Calculations on Mg₂HgZnS₄ (magnesium mercury zinc sulfide) (No. 160) with DFT (PBEsol) yield a directional harmonic mean hole mass ⟨1/mh*⟩⁻¹ of 0.410 m_e, a G_VRH of 19.42 GPa, an aggregate Young's modulus Y (VRH) of 52.78 GPa, an elastic stiffness c11 of 92.57 GPa and an elastic stiffness c12 of 46.71 GPa.
With DFT (r2SCAN), we obtain for rhombohedral LaGaO₃ (No. 167) (+5.4% [0001]/[11̄00] shear strain) a directional harmonic mean hole mass ⟨1/mh*⟩⁻¹ of 1.293 m_e, a strain energy Es of 9.148 meV per atom and a shear stress component of 4.623 GPa.
Calculations on Ag₄Cd₂SiGeS₈ (No. 6) (biaxial ε∥ = -1%, (001) plane) with DFT (r2SCAN) yield a directional harmonic mean hole mass ⟨1/mh*⟩⁻¹ of 0.974 m_e, a strain energy Es of 1.032 meV per atom and an average in-plane normal stress (+ tensile, − compressive) of -0.689 GPa.
With r2SCAN+rVV10, we obtain for orthorhombic HgO (-0.75% [100] uniaxial strain) (remark: doubtful) a directional harmonic mean hole mass ⟨1/mh*⟩⁻¹ of 1.218 m_e.
Calculations on ZnAl₄As₄S (No. 160) (under biaxial strain of -3.6% in the (0001) plane, other dimensions fixed) with DFT (r2SCAN) yield a directional harmonic mean hole mass ⟨1/mh*⟩⁻¹ of 0.358 m_e, a strain energy Es of 36.36 meV per atom and an average in-plane normal stress (+ tensile, − compressive) of -7.828 GPa.
With r2SCAN+rVV10, we obtain for WSe₂ (tungsten selenide) (No. 187) (biaxial ε∥ = +3%, (0001) plane) a directional harmonic mean hole mass ⟨1/mh*⟩⁻¹ of 0.776 m_e, a strain energy Es of 26.29 meV per atom and an average in-plane normal stress (+ tensile, − compressive) of 6.337 GPa. In the lab, WSe2 (2H (Bernal-stacked) bilayer, P63/mmc) shows a hole mass of 0.38 m_e (few layers, 2 layers, scanning SET compressibility).
With WC, we obtain for Pb₄CdSe₂Te₃ (No. 160) a directional harmonic mean hole mass ⟨1/mh*⟩⁻¹ of 0.251 m_e.
Calculations on GeSe₂ (No. 122) (P = 4 GPa) with DFT-LDA yield a directional harmonic mean hole mass ⟨1/mh*⟩⁻¹ of 0.253 m_e.
With r2SCAN+rVV10, we obtain for CrTeBr (C2/m) a directional harmonic mean hole mass ⟨1/mh*⟩⁻¹ of 0.587 m_e and a largest local spin magnetic moment μ_spin of 3.290 μ_B.
Calculations on In2BN3 (P3m1) with DFT (r2SCAN) yield a directional harmonic mean hole mass ⟨1/mh*⟩⁻¹ of 0.263 m_e.
Calculations on KFeF₆ (potassium iron fluoride) (No. 148) with DFT (PBEsol) (remark: doubtful) yield a directional harmonic mean hole mass ⟨1/mh*⟩⁻¹ of 4.836 m_e.
With r2SCAN+D3(BJ), we obtain for triclinic rubrene (C₄₂H₂₈) (remark: doubtful: the cell isn't fully relaxed) a directional harmonic mean hole mass ⟨1/mh*⟩⁻¹ of 2.373 m_e.
With LAK, we obtain for hexagonal La₂O₃ (No. 164) ([112̄0] axis strained by +2%, remaining dimensions unchanged) (remark: doubtful) a directional harmonic mean hole mass ⟨1/mh*⟩⁻¹ of 2.155 m_e.
Calculations on CuCa2GaTe4 (I-42m) with DFT (PBEsol) yield a directional harmonic mean hole mass ⟨1/mh*⟩⁻¹ of 0.998 m_e.
With DFT (PBEsol), we obtain for Pb3Ge5Se2Te6 (Cm) (+1% uniaxial strain along [100]) (remark: doubtful: the gap is so narrow that the bands may be inverted) a directional harmonic mean hole mass ⟨1/mh*⟩⁻¹ of 0.121 m_e.
Calculations on Mg₄Zn₄S₇Se (No. 156) with DFT (r2SCAN) yield a directional harmonic mean hole mass ⟨1/mh*⟩⁻¹ of 0.699 m_e.